Computed values

Calculations on Hf2Ti4In2C (I4/mmm) with r²SCAN yield a volume per atom of 18 Å3/atom.
With GGA-PBEsol, we obtain for TiW3 (Fm-3m) a volume per atom of 16 Å3/atom.
Calculations on tetragonal CdPbP2 (I-42d) with HSE yield a volume per atom of 27 Å3/atom.
Calculations on hexagonal LaCO3F (P-62m) with SevenNet-l3i5 (machine-learned potential) yield a volume per atom of 13 Å3/atom.
Calculations on tetragonal IrGaO4 (I41md) with r²SCAN yield a volume per atom of 10 Å3/atom.
With PET-OMAD-S (machine-learned potential), we obtain for orthorhombic TlTaSe3 (Pnma) a volume per atom of 25 Å3/atom.
With MACE-MPA-0 (machine-learned potential), we obtain for orthorhombic RhCo2Ir6 (Immm) a volume per atom of 14 Å3/atom.
Measurements on LiCN (Pnma) find a volume of 17.69 Å³/atom (diffraction). With r²SCAN, we obtain for orthorhombic LiCN (Pnma) a volume per atom of 18 Å3/atom.
Calculations on MgCd2HgTe4 (R3m) with HSE yield a volume per atom of 35 Å3/atom.
With SCAN+rVV10, we obtain for monoclinic SrSeV2O8 (C2/m) a volume per atom of 14 Å3/atom.
Calculations on monoclinic AuAlSe2 (C2/m) with r2SCAN+SOC yield a volume per atom of 23 Å3/atom.
Calculations on Ga3P2As (Cc) with MACE-MPA-0 (machine-learned potential) yield a volume per atom of 22 Å3/atom.
Calculations on cubic RuRhZnSn (F-43m) with r2SCAN+rVV10 yield a volume per atom of 15 Å3/atom.
Calculations on tetragonal CoPtNiCuAl4 (I4mm) with GGA-PBEsol yield a volume per atom of 13 Å3/atom.
With r²SCAN, we obtain for orthorhombic Ag2In (Pnma) a volume per atom of 19 Å3/atom.
Calculations on orthorhombic HfTiSi4 (Pmma) with GGA-PBEsol yield a volume per atom of 15 Å3/atom.